When a free-standing 2D crystal of SnS2 is calculated with DFT-r2SCAN, the mean distance to the nearest neighbour is 2.574 Å, the height between the outermost atoms is 2.925 Å, the lattice constant a is 3.670 Å and the mean distance from the Sn site to its 6 nearest neighbours is 2.574 Å. We ran DFT-PBEsol on FeB2 [No. 59] and found that its energy of formation is -0.3 eV/atom. When Ni2CrCd5O8 [No. 123] is calculated with DFT-HSE06, the calculated band gap is 0.0 eV. We ran DFT (LDA) on Na2O [No. 164] (remark: doubtful: it includes the strain energy of another functional's geometry) and found that its energy relative to the R-3m structure is 72.43 meV/atom. We ran B1WC on SnMg2O3 [No. 10] (remark: doubtful) and found that its onset of strong absorption (10 per μm) is 1.173 eV, its reflectance at 589 nm is 14.23 %, its refractive index at 589 nm is 2.177, its extinction coefficient at 589 nm is 0.245, its refractive index at 193 nm is 1.973 and its extinction coefficient at 193 nm is 1.002. When ZnSnEu3Te5 [No. 160] ((0001)-plane biaxial strain: +3%, cell clamped out of plane) is calculated with DFT-r2SCAN (remark: doubtful: the average over energy may be far from the value at the Fermi level itself, and can even change the other way), the density of states within about 0.2 eV of the Fermi level is 1.212 states/eV per atom and the spin polarisation near the Fermi level is 94.65 %. When KInSe2 [I-42d] is calculated with DFT-HSE06, the calculated smallest direct gap is 2.367 eV. When KInSe2 (C2/c) is measured, the optical gap is 2.71 eV (at an unstated temperature, from a Tauc plot of absorption, on a film). We ran revTPSS on LiRbH2Br2Cl2 [No. 5] and found that its calculated band gap is 4.9 eV. When Al2Mg3P4 [No. 15] (at p = 6 GPa) is calculated with r2SCAN+D3(BJ), the volume is 18 Å³/atom. When Ba2SrMoO6 [Fm-3m] is calculated with WC, the mean electron mass is 0.78 m_e. We ran DFT-r2SCAN on Sc2S2Te [No. 139] and found that its energy of formation is -1.6 eV/atom. When PbGe3SSe3 [Cm] (-0.75% uniaxial strain along [010]) is calculated with r2SCAN+rVV10, the calculated band gap is 0.5 eV.